First-principles data

Compound  Space group  System  Method  Remark  Result  observed
Al8Te2Se3S3  Cm  -  rev-vdW-DF2  -  electron band mass 0.45 m_e  -
MoSTe  R3m, #160  -  PET-OMat-S+D3(BJ) (machine-learned potential)  without LO-TO splitting  maximum zone-center phonon frequency (no LO-TO splitting) 427 cm-1  -
HgZn3S4  Cm  -  LDA  -  mh* (harmonic average over directions) 0.334 m_e  -
Ca3Mn2O8  R-3m  -  r²SCAN  -  crystallographic density Dx 3.677 g cm⁻³; mean nearest-neighbour distance 1.828 Å; unit cell dimension a 5.419 Å; unit-cell parameter c 19.08 Å; d_avg (Ca site to first-shell neighbours) 2.584 Å  -
CuIn  P4/mmm  started as Cmmm  r²SCAN  -  average DOS within approximately ±0.2 eV of the Fermi level 0.342 states/eV per atom  -
Ru4GeSi3  R3, #146  uniaxial strain ε = -1.2% along [0001]  r²SCAN  -  unit cell dimension a 6.704 Å; unit-cell parameter c 8.193 Å; crystallographic density Dx 8.765 g cm⁻³; mean nearest-neighbour distance 2.396 Å; minimum distance from Si to its nearest neighbors 2.392 Å; longest center-to-vertex distance in the Si coordination polyhedron 2.965 Å  -
Mo4S3Se3Te2  P3m1, #156  +2.4% biaxial strain parallel to (0001), zero out-of-plane strain  PBE+D3(BJ)  -  E(ε) − E(0) 14.82 meV/atom; average in-plane stress (σxx + σyy)/2 (tensile > 0) 5.005 GPa  -
Ni2AlSb  Pmn21  -  MACE-MPA-0 (machine-learned potential)  doubtful: it relaxed to a cell whose proportions differ from the given one's by over 8%  average volume per atom 14.6 Å³/atom  -
TiTa  Cmmm, #65  +2% biaxial strain parallel to (001)  EAM (force field)  -  lowest zone-center optical phonon frequency (negative if imaginary) 74.44 cm-1  -
n = 2 Ruddlesden–Popper Sr3Ti2O7  -  -  rigid-ion Morse (force field)  -  average volume per atom 13.1 Å³/atom  volume 12.92 Å³/atom (diffraction)
SiO2  I41/amd, #141  -  rigid-ion Morse (force field)  doubtful: it relaxed to a cell whose proportions differ from the given one's by over 8%  average volume per atom 9.0 Å³/atom  SiO2 (P3121): volume 12.58 Å³/atom (diffraction)
NaYbSe2  R-3m, #166  -  PBE  -  unit cell dimension a 4.080 Å; unit-cell parameter c 21.00 Å; crystallographic density Dx 5.827 g cm⁻³; mean nearest-neighbour distance 2.887 Å  a = 4.057 Å (single crystal, 298 K, single-crystal X-ray diffraction)